First-principles data

chalcopyrite zinc germanium phosphide (I-42d) by SevenNet-l3i5+D3(BJ) (machine-learned potential) => V/N 19.7 Å³ per atom; vs measured: volume = 20.05 Å³/atom (diffraction)
orthorhombic BiLi2Rb4Sb (Amm2) by HSE12 => V/N 40.5 Å³ per atom
orthorhombic CdSi (Cmcm) by DFT-r2SCAN => V/N 22.4 Å³ per atom
tetragonal CSi5 (I-4m2) by DFT-PBEsol => V/N 16.3 Å³ per atom
triclinic gallium (P-1) by MACE-MPA-0 (machine-learned potential) => V/N 19.1 Å³ per atom; vs measured: Ga (Cmcm): volume = 18.68 Å³/atom (257 K, diffraction)
zinc-blende ZnS, (110)-plane biaxial strain: -1% by DFT-PBEsol => V/N 18.9 Å³ per atom; vs measured: unstrained ZnS (F-43m): volume = 20.51 Å³/atom (diffraction)
tetragonal Mo4Nb5Ta3 (I4/mmm) by BEEF-vdW => V/N 17.3 Å³ per atom
orthorhombic Cd3Zn2SSe4 (Imm2), (001)-plane biaxial strain: +0.75% by DFT-PBEsol => V/N 25.1 Å³ per atom
tetragonal InScN2 (P4/nmm) by MACE-MPA-0+D3(BJ) (machine-learned potential) => V/N 12.0 Å³ per atom
orthorhombic WMoTa4 (Cmmm) by DFT-HSE06 => V/N 17.2 Å³ per atom
Heusler ZrPd2Al (Fm-3m), +3% biaxial strain in the (001) plane by DFT-HSE06 => V/N 16.8 Å³ per atom
In2Ga3As4P (I-4m2) by DFT-PBEsol => V/N 24.3 Å³ per atom
rhombohedral Y2CaGeO6 (R-3) by PET-OMat-S (machine-learned potential) => V/N 13.0 Å³ per atom
tungsten, [111] axis strained uniaxially by +1% by PET-OMat-S (machine-learned potential) => V/N 16.2 Å³ per atom; vs measured: unstrained W (Im-3m): volume = 15.85 Å³/atom (diffraction)
tetragonal MnNa2GeS4 (I-4) by DFT-r2SCAN => V/N 23.6 Å³ per atom
cubic Zr3TaC4 (Pm-3m) by r²SCAN+SOC => V/N 12.5 Å³ per atom
tetragonal Ga2S2Te (I4_1md), (110)-plane biaxial strain: +0.75% by DFT-PBEsol => V/N 25.5 Å³ per atom
triclinic GaScZnSeS2Te (P1) by DFT-r2SCAN => V/N 26.3 Å³ per atom
tetragonal WLiRbO4 (I-4), [001] axis strained uniaxially by -3.6% by DFT-HSE06 => V/N 18.9 Å³ per atom
cubic GaInMn6C2 (Fm-3m), [001] axis strained uniaxially by -2% by DFT-PBEsol => V/N 10.9 Å³ per atom
CdHg2Zn3Se6 (Pmm2) by DFT-PBEsol => V/N 25.3 Å³ per atom
α-PtTi, [001] axis strained uniaxially by +1.5% by LAK => V/N 15.9 Å³ per atom; vs measured: unstrained PtTi (Pm-3m): volume = 16.26 Å³/atom (diffraction)
Mo6GaGe (Pm-3) by DFT-r2SCAN => V/N 15.1 Å³ per atom
SrScZn2Ga2 (P-3m1) by DFT-PBEsol => V/N 20.3 Å³ per atom